First-principles data

hexagonal Fe2P was studied in vdW-DF3-opt2, where its B0 equals 219 GPa. In experiments on it, the bulk modulus is 165 GPa (powder).
Cs2AgSbCl6 double perovskite (space group Fm-3m) was studied in PBEsol, where its formation energy from the elements equals -1.3 eV atom⁻¹.
Within B3LYP, Cs2SnP2Se6 (space group P21/c) (on the r2SCAN+rVV10 structure) (remark: it relaxed far from the starting structure) is found to have a theoretical band gap of 3.1 eV. When Cs2SnP2Se6 (P21/c) is measured, the band gap is 2.06 eV (monoclinic).
Within r²SCANh, delafossite CrPdO2 is found to have a unit cell dimension a of 2.923 angstrom and a lattice constant c of 18.057 angstrom. Measurements on it find a = 2.923, c = 18.093 Å (delafossite, 300 K, hexagonal setting, synchrotron X-ray powder diffraction).
Within r²SCAN+D3, rock-salt PbSe (space group Fm-3m) is found to have an atomic volume of 29 Å^3/atom. Measurements on PbSe (Fm-3m) find a volume of 28.71 Å³/atom (diffraction).
Within HSE06+D3, rutile ZnF2 (space group P42/mnm) is found to have a theoretical minimum vertical gap between the valence and conduction bands of 6.17 eV. Measurements on it find a band gap of 7.0 eV.
orthorhombic ZrCaO3 was studied in vdW-DF-cx, where its atomic volume equals 13 Å^3/atom. In experiments on ZrCaO3 (Pnma), the volume is 12.87 Å³/atom (diffraction).
Within PBEsol, rutile TiO2 (space group P42/mnm) is found to have a theoretical band gap of 1.9 eV. In experiments on it, the band gap is 3.0 eV (rutile, bulk).
Hg3AsS4Cl (space group P63mc) was studied in vdW-DF-cx, where its atomic volume equals 24 Å^3/atom.
Within AM05, Cs2Hg3I8 (space group Cm) (remark: it relaxed far from the starting structure) is found to have a theoretical minimum vertical gap between the valence and conduction bands of 1.95 eV.
Within PBEsol, Pd2EuSi2 (space group I4/mmm) (remark: in its own antiferromagnetic order) is found to have a magnetic moment of 0.0 Bohr magnetons per atom.
Cr2NiO4 (space group Fd-3m) was studied in r²SCAN+U, where its μ_spin(Ni) equals 1.66 Bohr magnetons and its μ_spin(Cr) equals 2.45 Bohr magnetons. Measurements on Cr2NiO4 (Fddd) find an ordered moment of 1.83 μB (for Ni, 2 K, neutron powder diffraction) and an ordered moment of 1.49 μB (for Cr, 2 K, neutron powder diffraction).